compound & symmetry & functional & heat of formation [eV/atom] & observed \\
\hline
lithium niobate-type MgTiO$_3$ & - & PBEsol & -3.1 & MgTiO3 (R-3): formation enthalpy -1572 kJ/mol (powder, 298 K, quoted from thermochemical tables) \\
Nb$_2$SnSSe$_5$ & P3m1 & HSE06+D3(BJ) & -0.7 & - \\